| crystal | space group | case | functional | remark | result | measured |
|---|---|---|---|---|---|---|
| Co4GaSe8 | F-43m, #216 | (001) slab, 15.0 Å thick | r²SCAN+rVV10 | - | surface formation energy 0.48 J/m^2 | - |
| La3Bi7 | Cmmm | (100) surface, 9.7 Å film | r²SCAN | - | average nearest-neighbor distance 3.271 angstrom; z_max − z_min of the slab's atomic positions 8.293 angstrom; shortest interatomic contact 3.037 angstrom | - |
| RbSe | P31m, #157 | Te_Se (site 2 of 2), on 1 of 18 sublattice sites | PBEsol | - | substitutional energy 0.26 eV | - |
| Fe3CoNi3 | R3m, #160 | (11-20) slab, 3.7 Å thick | r²SCAN | - | work function Φ 4.00 eV | - |
| rhombohedral perovskite LaCuO3 | - | Re_Cu, on 1 of 8 sublattice sites | PET-MAD-S 1.6 (machine-learned potential) | - | substitutional energy -4.68 eV | - |
| Mn5Fe2Ni3 | P4/mmm, #123 | - | r²SCAN | doubtful: it relaxed to a cell whose proportions differ from the given one's by over 8%; without LO-TO splitting | highest optical phonon frequency at Γ 293 cm-1 | - |
| InGaAs2 | Pmc21 | (010) surface, 14.4 Å film | LDA | - | calculated lowest direct band-gap energy E_dir 0.387 eV | bulk Ga0.5In0.5As (alloy, F-43m): band gap = 0.75 eV |
| SrMoO4 | P21/c, #14 | - | r²SCAN+rVV10 | - | cell volume per atom 15.2 Å^3/atom | SrMoO4 (I41/a): volume = 14.55 Å³/atom (diffraction) |
| HfTiNiSi2 | I-4m2, #119 | Nb_Hf, on 1 of 5 sublattice sites | vdW-DF2 | - | substitutional energy 0.58 eV | - |
| InPd4Sb3 | Imm2, #44 | - | HSE06 | doubtful: it includes the strain energy of another functional's geometry | formation energy -0.62 eV atom⁻¹ | - |
| TiMoCN | P63mc, #186 | - | LDA | - | density of states within about 0.4 eV of the Fermi energy 0.745 states/eV per atom; highest spin moment of any atom 0.001 μ_B | - |
| V8Co | I4/mmm, #139 | (110) slab, 18.5 Å thick | GAM | doubtful: it includes the strain energy of another functional's geometry | surface formation energy 3.27 J/m^2 | - |